Computed values

DFT-PBEsol run on W2CO (P3m1) finished: ΔHf = -0.22 eV per atom
DFT-PBE run on HfWN2 (P-6m2), P atom occupying a N lattice site, site fraction 1/18 finished: substitution energy E_sub = 2.34 eV
DFT-PBEsol run on Fe3Pt, (111)-oriented slab, thickness ~11 Å, Ru replacing the outermost Fe atoms finished: density of states within about 0.2 eV of the Fermi energy = 1.359 states/eV per atom, spin polarization near the Fermi level = 8.67 %, maximum local spin moment = 2.562 μ_B
DFT-PBE run on HfTaN2 (P-6m2), (11-20) surface, 4.6 Å film finished: average distance from each atom to its closest neighbor = 2.046 angstrom, film thickness measured between the outermost atomic centers = 2.971 angstrom, shortest interatomic contact = 1.983 angstrom
PET-OMAD-S (machine-learned potential) run on Mo3TlSe3 (P6_3/m), In atom occupying a Tl lattice site, site fraction 1/4 finished: substitution energy E_sub = 0.33 eV
PBE+D3(BJ) run on ε-gallium selenide, atomically thin sheet, 2 monolayers finished: valence band maximum below the vacuum level = 5.46 eV; vs observed: GaSe (P-6m2): ionisation energy = 5.4 eV (ultraviolet photoemission in ultrahigh vacuum)
DFT-PBE run on Cd2Hg3SeTe4 (Imm2), (100) slab, 4.6 Å thick finished: E_vac − E_CBM = 3.65 eV
DFT-PBEsol run on In2SnSiO7 (Cm), (010) surface, 4.4 Å film finished: theoretical direct band gap = 1.915 eV
DFT-PBEsol run on TiVO4 (P-42_1m), (100) slab, 9.1 Å thick finished: specific surface energy = 0.71 J m⁻²
DFT-PBE run on barium disilicide (BaSi2), (11-20)-oriented slab, thickness ~10 Å, Sr replacing the outermost Ba atoms finished: density of states within about 0.2 eV of the Fermi energy = 0.326 states/eV per atom
MS2 run on Ga4As3P (P-43m), Te substituting for P, 1 in 4 (remark: doubtful: it includes the strain energy of another functional's geometry) finished: substitution energy E_sub = 1.30 eV
PET-OMat-S (machine-learned potential) run on Co3Pt3Ni2 (R3m) finished: arithmetic mean of the Voigt and Reuss shear moduli = 90.72 GPa, VRH-averaged elastic modulus E = 235.6 GPa, c11 = 366.3 GPa, c12 = 141.9 GPa, c13 = 106.4 GPa, c33 = 322.5 GPa
DFT-PBE run on ordered Sn0.5Ge0.5Se2, atomically thin sheet finished: E_vac − E_CBM = 5.55 eV
DFT (LDA) run on CSi5 (P3m1), As atom occupying a Si lattice site (site 2 of 5), site fraction 1/20 (remark: doubtful: it includes the strain energy of another functional's geometry) finished: substitution energy E_sub = 0.09 eV
DFT (LDA) run on CoCu2, (0001)-oriented slab, approx. thickness: 13 Å, orientation: {111} (parent cubic basis), substitution: Mg for outermost Cu finished: work function φ = 4.38 eV
WC run on Cr3Te (Fm-3m) (remark: doubtful) finished: theoretical bandgap energy = 0.00 eV